Computed values

Calculations on AuHf (space group P4/nmm) with OFR2 (remark: doubtful: it includes the strain energy of another functional's geometry) yield a formation energy of -0.58 eV atom⁻¹.
With MACE-MPA-0+D3(BJ) (machine-learned potential), we obtain for CaMgTe2O8 (space group P-3m1) a formation energy of -1.71 eV atom⁻¹.
With MS-PBEl, we obtain for Ti2BiSb (space group P21) (remark: doubtful: it includes the strain energy of another functional's geometry) a formation energy of -0.38 eV atom⁻¹.
Calculations on BaTlSb (space group P63mc) with r²SCAN+SOC (remark: doubtful: it includes the strain energy of another functional's geometry) yield a formation energy of -0.84 eV atom⁻¹.
With HSE06 hybrid DFT, we obtain for Zn3AsPO8 (space group P1) (remark: doubtful: it includes the strain energy of another functional's geometry) a formation energy of -1.74 eV atom⁻¹.
With MACE-MPA-0 (machine-learned potential), we obtain for Ti5Cr2C2N5 (space group R3m) a formation energy of -1.18 eV atom⁻¹.
Calculations on Mg6CdZnO8 (space group C2/m) with r²SCAN+rVV10 (remark: doubtful: it includes the strain energy of another functional's geometry) yield a formation energy of -2.59 eV atom⁻¹.
With AM05, we obtain for Zr2NiZn3 (space group P63/mmc) (remark: doubtful: it includes the strain energy of another functional's geometry) a formation energy of -0.36 eV atom⁻¹.
With PBEsol+D3(BJ), we obtain for InGaAl6N8 (space group P3m1) (remark: doubtful: it includes the strain energy of another functional's geometry) a formation energy of -1.35 eV atom⁻¹.
With PET-OMat-S (machine-learned potential), we obtain for PtZnAg7 (space group Imm2) a formation energy of -0.04 eV atom⁻¹.
Calculations on vacancy-ordered double perovskite rubidium hexachlorostannate(IV) with rev-vdW-DF2 yield a formation energy of -1.63 eV atom⁻¹. When Rb2SnCl6 (Fm-3m) is measured, the formation enthalpy is -1529 kJ/mol (powder, 298 K, solution calorimetry).
Calculations on LuYO4 (space group Cm) with DFT-LDA (remark: doubtful: it includes the strain energy of another functional's geometry) yield a formation energy of -3.38 eV atom⁻¹.
Calculations on Zr2PdH2 (space group I4/mmm) with r2SCAN meta-GGA yield a formation energy of -0.60 eV atom⁻¹.
With r2SCAN meta-GGA, we obtain for ZnCd5Se3Te2S (space group Pm) (remark: doubtful: it includes the strain energy of another functional's geometry) a formation energy of -0.68 eV atom⁻¹.
Calculations on Si5CGe4 (space group I-4) with DFT (PBEsol) yield a formation energy of 0.07 eV atom⁻¹.
With PET-OMAD-S (machine-learned potential), we obtain for CdAl4SbP3Se (space group Pm) a formation energy of -0.44 eV atom⁻¹.
Calculations on Pb4CdSe2STe2 (space group Cm) with DFT (PBEsol) yield a formation energy of -0.44 eV atom⁻¹.
Calculations on Nb3CAs (space group Cmcm) with mBEEF (remark: doubtful: it includes the strain energy of another functional's geometry) yield a formation energy of -0.64 eV atom⁻¹.
Calculations on Ca2LaBiO6 (space group R-3) with SOGGA (remark: doubtful: it includes the strain energy of another functional's geometry) yield a formation energy of -2.41 eV atom⁻¹.
With MACE-MPA-0 (machine-learned potential), we obtain for Ti6Ag5Au3 (space group Amm2) a formation energy of -0.16 eV atom⁻¹.
Calculations on Ba2AgZn3Sb4 (space group P-4m2) with optB88-vdW (remark: doubtful: it includes the strain energy of another functional's geometry) yield a formation energy of -0.51 eV atom⁻¹.
Calculations on hexagonal perovskite Ba5Nb4O15 with N12 yield a formation energy of -2.92 eV atom⁻¹.
With PET-MAD-S 1.6 (machine-learned potential), we obtain for BaSrY2F10 (space group C2/m) a formation energy of -4.27 eV atom⁻¹.
With DFT (PBEsol), we obtain for YCuIn (space group P-62m) a formation energy of -0.49 eV atom⁻¹.